sanmartinite (O₄WZn), temperature: 300 / Boltzmann equation in the hybrid HSE06 / mean lattice thermal conductivity at 300 K by the Boltzmann equation in HSE06: 3.63 W/(m K) / lattice thermal conductivity in its worst direction at 300 K by the Boltzmann equation in HSE06: 1.99 W/(m K) / ratio of the best direction's lattice thermal conductivity to the worst's at 300 K by the Boltzmann equation in HSE06: 2.74 / mean width of the phonons, as a share of their frequency, at 300 K by the Boltzmann equation in HSE06: 2.88 % / share of the lattice thermal conductivity that is tunnelling between modes at 300 K by the Boltzmann equation in HSE06: 10.18 %; vs experiment: thermal conductivity = 4.54 W/(m K) (along c, 300 K, steady-state longitudinal heat flow)
EuGeLi₂Se₄ (I4̄2m, #121), temperature: 300 / Boltzmann equation in the hybrid HSE06 (remark: without scattering by spins) / mean lattice thermal conductivity at 300 K by the Boltzmann equation in HSE06: 1.71 W/(m K) / lattice thermal conductivity in its worst direction at 300 K by the Boltzmann equation in HSE06: 1.41 W/(m K) / ratio of the best direction's lattice thermal conductivity to the worst's at 300 K by the Boltzmann equation in HSE06: 1.32
CdS₃Zn₂ (Cc, #9), temperature: 300 / Boltzmann equation in the hybrid HSE06 / mean lattice thermal conductivity at 300 K by the Boltzmann equation in HSE06: 12.02 W/(m K) / lattice thermal conductivity in its worst direction at 300 K by the Boltzmann equation in HSE06: 11.29 W/(m K) / ratio of the best direction's lattice thermal conductivity to the worst's at 300 K by the Boltzmann equation in HSE06: 1.14 / mean width of the phonons, as a share of their frequency, at 300 K by the Boltzmann equation in HSE06: 1.47 % / share of the lattice thermal conductivity that is tunnelling between modes at 300 K by the Boltzmann equation in HSE06: 1.12 %
AgCuHgS₄Si (I4̄, #82), temperature: 300 / Boltzmann equation in the hybrid HSE06 / mean lattice thermal conductivity at 300 K by the Boltzmann equation in HSE06: 1.12 W/(m K) / lattice thermal conductivity in its worst direction at 300 K by the Boltzmann equation in HSE06: 0.81 W/(m K) / ratio of the best direction's lattice thermal conductivity to the worst's at 300 K by the Boltzmann equation in HSE06: 1.56 / mean width of the phonons, as a share of their frequency, at 300 K by the Boltzmann equation in HSE06: 5.15 % / share of the lattice thermal conductivity that is tunnelling between modes at 300 K by the Boltzmann equation in HSE06: 11.85 %
P₄Ru (C222₁, #20), temperature: 300 / Boltzmann equation in the hybrid HSE06 / mean lattice thermal conductivity at 300 K by the Boltzmann equation in HSE06: 36.68 W/(m K) / lattice thermal conductivity in its worst direction at 300 K by the Boltzmann equation in HSE06: 30.84 W/(m K) / ratio of the best direction's lattice thermal conductivity to the worst's at 300 K by the Boltzmann equation in HSE06: 1.37 / mean width of the phonons, as a share of their frequency, at 300 K by the Boltzmann equation in HSE06: 0.26 % / share of the lattice thermal conductivity that is tunnelling between modes at 300 K by the Boltzmann equation in HSE06: 0.22 %
witherite (BaCO₃) (Pnma, #62), temperature: 300 / Boltzmann equation in the hybrid HSE06 / mean lattice thermal conductivity at 300 K by the Boltzmann equation in HSE06: 2.05 W/(m K) / lattice thermal conductivity in its worst direction at 300 K by the Boltzmann equation in HSE06: 1.97 W/(m K) / ratio of the best direction's lattice thermal conductivity to the worst's at 300 K by the Boltzmann equation in HSE06: 1.06 / mean width of the phonons, as a share of their frequency, at 300 K by the Boltzmann equation in HSE06: 5.36 % / share of the lattice thermal conductivity that is tunnelling between modes at 300 K by the Boltzmann equation in HSE06: 10.41 %; vs experiment: thermal conductivity = 2.3 W/(m K) (polycrystal, 99% dense, 308 K, steady state)
spinel MgO₄Rh₂, temperature: 300 / Boltzmann equation in the hybrid HSE06 / mean lattice thermal conductivity at 300 K by the Boltzmann equation in HSE06: 71.54 W/(m K) / lattice thermal conductivity in its worst direction at 300 K by the Boltzmann equation in HSE06: 71.54 W/(m K) / ratio of the best direction's lattice thermal conductivity to the worst's at 300 K by the Boltzmann equation in HSE06: 1.00 / mean width of the phonons, as a share of their frequency, at 300 K by the Boltzmann equation in HSE06: 0.47 %
Li₄Fe(As₃O₉)₂·4H₂O (P1̄, #2), temperature: 300 / Boltzmann equation in the hybrid HSE06 (remark: without scattering by spins) / mean lattice thermal conductivity at 300 K by the Boltzmann equation in HSE06: 1.14 W/(m K) / lattice thermal conductivity in its worst direction at 300 K by the Boltzmann equation in HSE06: 1.03 W/(m K) / ratio of the best direction's lattice thermal conductivity to the worst's at 300 K by the Boltzmann equation in HSE06: 1.23